Calculated properties

When B4P3Sb [P3m1] (+0.5% uniaxial strain along [1-100]) is calculated with HSE12s, the average volume per atom is 13 Å^3/atom.

When Mg2ZrTiO6 [C2/m] is calculated with PBEsol, the mh* (harmonic average over directions) is 1.053 m_0, the G_Hill is 88.22 GPa, the Hill-averaged Young's modulus is 229.3 GPa, the Hill-averaged Poisson ratio is 0.300 and the isotropic aggregate VP is 8.452 km s⁻¹.

We ran r2SCAN on Ag1 Sb1 Se1 [Pmn2_1] and found that its computed energy gap is 0.0 eV.

We ran LDA (VWN) on MgTi2C [R-3m] and found that its computed energy gap is 0.0 eV.

Measurements on unstrained AlN (P63mc) find a volume of 10.43 Å³/atom (diffraction). When wurtzite aluminium nitride (-1.5% biaxial strain parallel to (11-20)) is calculated with PBEsol, the average volume per atom is 10 Å^3/atom.

We ran PBEsol on Pt2 Ti3 W1 [P4/mmm] and found that its enthalpy of formation is -0.6 eV atom⁻¹.

When BP (F-43m) is measured, the smallest direct gap is 4.25 eV (film, photo- and electroreflectance). We ran PBE0 on zinc blende boron monophosphide and found that its computed lowest direct bandgap is 5.067 eV.

When Ba2 O6 Pb1 Pt2 Sr1 [Cm] is calculated with B3PW91, the computed energy gap is 2.1 eV.

We ran r2SCAN on Al1 B2 Ga1 N4 [R3m] (P = 5 GPa) and found that its computed lowest direct bandgap is 4.159 eV.

We ran optB86b-vdW on Pd1 Pt1 Sc1 Sn1 [F-43m] and found that its N(E) within ~0.2 eV of EF is 0.491 states/eV per atom and its avg. Fermi velocity vF is 5.479 10⁵ m/s.

When ThSi2-type yttrium disilicide (+3% [100] uniaxial strain, lateral dimensions fixed) is calculated with r2SCAN, the N(E) within ~0.2 eV of EF is 0.421 states/eV per atom, the energy relative to the unstrained structure is 6.343 meV/atom and the axial stress under uniaxial loading (tensile positive) is 3.149 GPa.

When BaO (Fm-3m) is measured, the cohesive energy is 5.0837 eV per atom (0 K). We ran AFQMC on rock salt barium monoxide [Fm-3m] and found that its cohesive energy of the solid is 5.112 eV atom⁻¹.

When Ge3 Sn1 Zr8 [I4mm] is calculated with PET-OMat-S (machine-learned potential), the average volume per atom is 21 Å^3/atom.

We ran optPBE-vdW on In2 S2 Te1 [I4_1md] and found that its CBM effective mass is 0.22 m_0.

In experiments on MnSb2 (Pnnm), the ordered moment is 2.7 μB (for Mn, 4 K, powder neutron diffraction). We ran LDA on manganese diantimonide [I4/mcm] and found that its N(E) within ~0.2 eV of EF is 0.568 states/eV per atom and its maximum atom-resolved spin moment is 3.242 μB.

We ran HSE06 on Al1 B2 N3 [Imm2] (P = 10 GPa) and found that its computed energy gap is 4.5 eV.

Experiment gives GaAs0.5Sb0.5 (alloy, F-43m) a band gap of 0.81 eV. When As1 Ga2 Sb1 [P4/nmm] is calculated with HSE06, the computed energy gap is 0.0 eV.

When 1T-titanium(IV) selenide (+2.4% [1-100] uniaxial strain, lateral dimensions fixed) is calculated with r²SCAN+D3(BJ), the mean distance to the closest neighbouring atom is 2.550 angstrom, the minimum first-shell distance around Ti is 2.550 angstrom and the maximum distance from Ti to its first-shell neighbors is 2.568 angstrom.

We ran r²SCAN+rVV10 on D019 WCo3 (-1.5% biaxial strain parallel to (10-10)) and found that its magnetization M is 0.3 μB/atom.

In experiments on Ag1 In5 S8 (Fd-3m), the band gap is 1.8 eV (300 K). When Ag1 In5 S8 [P-42m] is calculated with SCAN, the computed energy gap is 1.0 eV.

We ran r2SCAN on MgZn2S3 [I-4m2] (+0.75% shear strain between [001] and [110]) and found that its computed energy gap is 3.0 eV.

We ran HSE06 on LuCuSn [P63/mmc] and found that its computed energy gap is 0.0 eV.

We ran PBEsol on Pb3Zn2S5 [R-3m] and found that its enthalpy of formation is -0.5 eV atom⁻¹.

We ran r2SCAN on Ba1 Ca2 Ir1 La1 [P4/mmm] (using the BaCa2LaNi cell parameters) and found that its computed energy gap is 0.0 eV.